According to HSEsol, CaFeNiAs₂ [I4̄m2] (remark: not the ground state) has a magnetization M of 0.59 μB/atom. Experiment gives CaFeNiAs2 (alloy, I4/mmm) a saturation moment per atom of 0.04 μB (1.8 K, SQUID magnetization isotherm). At the PBEsol+U+SOC level, a (101̄0)-oriented film of PrCd₂ (about 9 Å thick, with Li for the outermost Cd) shows a magnetization M of 0.84 μB/atom. At the vdW-DF2 level, the (100) BaWFeP₂ surface [I4̄m2] (5.8 Å film) shows a magnetization M of 0.34 μB/atom. According to DFT (LDA), MnFeB8 [P2/m] has a magnetization M of 0.04 μB/atom. According to DFT (LDA), the (112̄0) TiMnSb surface [P6₃/mmc] (4.5 Å film) (remark: doubtful) has a magnetization M of 0.78 μB/atom. According to optPBE-vdW, CmCl3 [P63/m] has a magnetization M of 1.75 μB/atom. According to DFT-HSE06, the (110) CoNi₂Cu₂Al₅ surface [P4mm] (8.2 Å film) has a magnetization M of 0.12 μB/atom. According to LDA+SOC, the (100) Np₂Ni₂In surface [P4/mbm] (10.5 Å film) (remark: not the ground state) has a magnetization M of 0.83 μB/atom. At the MS-PBEl level, the (11-20) surface of FePd3 [R-3m] (8.2 Å film) shows a magnetization M of 1.06 μB/atom. At the HSE06+D3(BJ) level, Rb2NbVO2I8 [P-1] shows a magnetization M of 0.06 μB/atom. According to HSE12, the (110) Pt₃Ni surface [Pmmm] (8.8 Å film) has a magnetization M of 0.64 μB/atom. According to HISS, the (101) surface of U2N2Te [I4/mmm] (11.0 Å film) has a magnetization M of 0.80 μB/atom.